Computed values

When rhombohedral perovskite LaGaO3 is calculated with hybrid DFT (HSE06), the theoretical energy gap is 5.55 eV. When LaGaO3 (Pnma) is measured, the band gap is 4.4 eV.

We ran DFT (r2SCAN) on Cd3ZnSTe3 (space group R3m) and found that its ΔHf is -0.58 eV per atom.

When trigonal C8 Si5 W3 (space group P3m1) is calculated with DFT-PBEsol, the ΔHf is 0.19 eV per atom.

When monoclinic As1 Bi2 Ru6 Sb1 Ti4 (space group Cm) ((001) plane strained biaxially by -3%) is calculated with B3LYP (remark: doubtful), the theoretical energy gap is 0.90 eV.

We ran DFT-PBEsol on rhombohedral Pd1 Pt2 Si4 (space group R-3m) and found that its ΔHf is -0.54 eV per atom.

When MnRh2Si (space group Fm-3m) is calculated with RPA@PBEsol (remark: doubtful: it includes the strain energy of another functional's geometry), the ΔHf is -0.65 eV per atom.

We ran MS-PBEl on trigonal Ag4 Au5 Sb1 (space group P3m1) (remark: doubtful: it includes the strain energy of another functional's geometry) and found that its ΔHf is 0.09 eV per atom.

We ran DFT (r2SCAN) on tetragonal O3 Pb1 V1 (space group P4/mmm) and found that its Debye temperature from elastic constants is 493.9 K.

We ran DFT (r2SCAN) on Y2Mn3CoSi4 (space group P-4m2) and found that its mean density of states in a window of roughly ±0.2 eV centred on EF is 0.371 states/eV per atom, its spin polarization near the Fermi level is -4.90 % and its maximum spin magnetic moment on a single atom is 3.007 μB.

When rhombohedral Bi8 Te3 (space group R-3m) (biaxially strained by -1.5% in the (0001) plane, cell otherwise fixed) is calculated with mBEEF, the theoretical energy gap is 0.00 eV.

We ran DFT-PBEsol on tetragonal Fe2 Pu1 Si2 (space group I4/mmm) (remark: not the ground state) and found that its atomic volume is 14.4 Å3/atom.

We ran DFT-PBEsol on orthorhombic Nb1 O8 Sc2 Ta1 (space group Pnc2) ((001) plane strained biaxially by -1.2%) (remark: doubtful) and found that its mh* (harmonic average over directions) is 0.892 m0.

We ran vdW-DF on BaRhO6I (space group P312) (remark: doubtful) and found that its electron band mass is 2.03 m0.

We ran PET-OMat-S (machine-learned potential) on rhombohedral Cu1 O2 Pd1 (space group R-3m) and found that its atomic volume is 11.4 Å3/atom.

When Ta2Co2Al (space group P4/mbm) (+3% biaxial strain in the (001) plane) is calculated with DFT (r2SCAN), the lattice strain perpendicular to the (001) planes is -3.074 %.

When Sc3Zn4Si4 (space group Immm) (-2.4% uniaxial strain along [010]) is calculated with PET-OMAD-S (machine-learned potential), the atomic volume is 15.8 Å3/atom.

We ran DFT (r2SCAN) on HMnOI (space group Pmc21) (-2% biaxial strain in the (010) plane) and found that its electron band mass is 0.35 m0.

We ran PBEsol+DMFT on tetragonal Ca1 Cu1 Ga2 Pd1 (space group I-4m2) (at a pressure of 10 GPa) and found that its theoretical energy gap is 0.00 eV.

We ran DFT-PBEsol on Ba3In2O6 (space group I4/mmm) (-2.4% biaxial strain in the (001) plane) and found that its E_onset (α = 10 μm⁻¹) is 3.843 eV, its optical extinction coefficient at a wavelength of 589 nm is 0.379, its index of refraction at 193 nm is 2.313 and its optical extinction coefficient at a wavelength of 193 nm is 1.251.

When Au6AgAl2 (space group Fmmm) is calculated with vdW-DF2, the mean density of states in a window of roughly ±0.2 eV centred on EF is 0.254 states/eV per atom.

We ran SevenNet-0 (machine-learned potential) on Hf4GaO8 (space group F-43m) (remark: without LO-TO splitting) and found that its highest Γ-point phonon frequency is 478 cm-1.

When tetragonal Ni4 Pt1 (space group I4/m) (biaxially strained by +2.4% in the (001) plane, cell otherwise fixed) is calculated with MACE-MPA-0 (machine-learned potential), the ΔE vs. the undeformed cell is 18.21 meV per atom and the mean in-plane normal stress in the tension-positive convention is 9.510 GPa.

When triclinic C10H7Sb3 (space group P-1) is calculated with PET-OMat-S+D3(BJ) (machine-learned potential) (remark: doubtful: it relaxed to a cell whose proportions differ from the given one's by over 8%), the ΔHf is 0.38 eV per atom.

We ran PET-OMat-S (machine-learned potential) on orthorhombic Hf3 Ir6 Ti1 (space group Amm2) and found that its ΔHf is -0.68 eV per atom.

When orthorhombic Au1 Ga2 Hg1 (space group Cmcm) is calculated with hybrid DFT (HSE06), the atomic volume is 19.8 Å3/atom.

When orthorhombic C2 Cu1 N3 (space group Pnma) ((001) plane strained biaxially by +2%) is calculated with SevenNet-0 (machine-learned potential) (remark: doubtful: it relaxed to a cell whose proportions differ from the given one's by over 8%), the mean in-plane normal stress in the tension-positive convention is 0.779 GPa.

When tetragonal Ba1 Ge2 Mn2 (space group I4/mmm) (biaxially strained by +2% in the (001) plane, cell otherwise fixed) is calculated with DFT (r2SCAN), the magnetization M is 1.26 μ_B/atom.

We ran DFT (r2SCAN) on tetragonal Ba2 H2 Se1 (space group I4/mmm) (under uniaxial strain of -0.8% in the [100] direction) and found that its atomic volume is 24.2 Å3/atom.

When cubic Si1 V1 (space group P2_13) is calculated with DFT (r2SCAN), the atomic volume is 13.1 Å3/atom.

We ran DFT (LDA) on Sn6H18F2N2Pd (space group C2/m) and found that its theoretical Eg (direct) is 1.968 eV.

We ran r2SCAN+rVV10 on rhombohedral Ag2 Cl6 Na1 Y1 (space group R3) (at a pressure of 6 GPa) (remark: doubtful) and found that its mh* (harmonic average over directions) is 2.795 m0.

We ran hybrid DFT (HSE06) on rhombohedral Ir1 Ru3 Zr2 (space group R-3m) (remark: doubtful: the average over energy may be far from the value at the Fermi level itself, and can even change the other way) and found that its mean density of states in a window of roughly ±0.2 eV centred on EF is 0.591 states/eV per atom.